Crystal	Symmetry	Case	Theory	Remark	Electron affinity (EA) [eV]	observed
CdPb3O4	P4mm, No. 99	two-dimensional structure, 2 layers thick	rev-vdW-DF2	doubtful	2.88	-
2H-tungsten ditelluride	-	two-dimensional structure, 4 layers thick	rev-vdW-DF2	-	3.96	-
Ga4AlAs5 (010)	Cm, No. 8	t_film = 8.0 Å	DFT (LDA)	-	4.31	-
germanium dioxide (GeO2)	C2/m, No. 12	(001) face, t_film = 12.8 Å	DFT-PBE	-	5.85	-
CuAsS	-	slab cut parallel to the (001) plane, approx. thickness 11 Å, Li instead of the outermost As	PBE+D4	-	4.38	-
InGaAlAs3	-	slab cut parallel to the (100) plane, ~8 Å thick ({100} of the parent tetragonal lattice), outermost As replaced by Sb	PW91	-	4.00	-
NaLiAl2O4	C2/m	(010) surface, 5.7 Å film	DFT-PBEsol	-	2.00	-
Ba2SnPbO6 (100)	I4/m, No. 87	t_film = 5.9 Å	DFT-r2SCAN	-	3.94	-
SrSnS2 (010)	P2_1/c, No. 14	t_film = 17.5 Å	DFT-PBEsol	-	2.51	-
4H-lead iodide	-	two-dimensional structure, 1-layer-thick film	DFT (LDA)	-	3.79	-
boron arsenide (BAs)	P3m1, No. 156	two-dimensional structure, 3 layers thick	DFT (LDA)	-	4.48	-
MgZnO2 (11-20)	P3m1, No. 156	t_film = 8.2 Å	HSE06@PBE	-	3.44	-
SrGeTeS6 (11-20)	P312, No. 149	t_film = 6.3 Å	DFT-PBE	doubtful: the cells may differ in a second way, such as a distortion that only some of them made, so their differences needn't come from the stated change	4.54	-
beta-mercury sulfide (110)	-	t_film = 4.2 Å	PBEsol+D3(BJ)	-	4.03	-
InS	P63/mmc	sheet, 4 layers	PBE+D3(BJ)	-	4.85	-
Mg2SO (110)	P4/mmm, No. 123	t_film = 19.4 Å	PBE0@PBE	-	1.87	-
zinc blende tin carbide (110)	-	8.9 Å thick hydrogen-passivated film	DFT-r2SCAN	-	2.60	-
GaAlN2	-	(11-20) film, about 8 Å thick	HSE06@PBE	-	3.16	-
In2GaP3	Imm2	(010) surface, 12.1 Å film	DFT-r2SCAN	-	3.78	-
BiSbSTe2	R3m, No. 160	two-dimensional structure, 3 layers thick	DFT (LDA)	doubtful	4.74	-
PbSeO3	P21/m	(001) surface, 19.2 Å film	DFT (LDA)	doubtful: the cells may differ in a second way, such as a distortion that only some of them made, so their differences needn't come from the stated change	3.02	-
In2SbI	P6_3mc, No. 186	two-dimensional structure, 3 layers thick	DFT (LDA)	doubtful	4.21	-
BiSbTe3	C2/m, No. 12	two-dimensional structure, 2 layers thick	PBE+D3(BJ)	-	4.35	-
ilmenite-type ZnGeO3	R-3	(11-20) surface, 7.5 Å film	DFT-PBEsol	-	5.25	-
ScInN2	-	slab cut parallel to the (110) plane, ~9 Å slab cut parallel to the {100} planes of the cubic parent structure	DFT-PBE	-	3.66	-
Na3Cl2Br	I4/mmm	(110) surface, 11.4 Å film	r2SCAN+D3(BJ)	-	1.28	-
Al2PAs (110)	Pmn2_1, No. 31	t_film = 6.8 Å	DFT-PBEsol	-	3.96	-
CaCdI4	P2/m, No. 10	two-dimensional structure, 3 layers thick	r2SCAN+rVV10	-	4.02	-
MoSSe	P3m1, No. 156	two-dimensional structure, 2 layers thick	SCAN	-	4.66	-
carbon (C)	-	silicon substitutional in a sheet, sublattice concentration 1/32	SCAN	doubtful	4.32	-
3R-indium monoselenide	-	two-dimensional structure, 2 layers thick	DFT (LDA)	-	4.99	InSe (layered, R3m): electron affinity 4.45 eV (few layers)
GeSiP2	Cm	sheet, 2 layers	HSE06@PBE	doubtful	3.92	-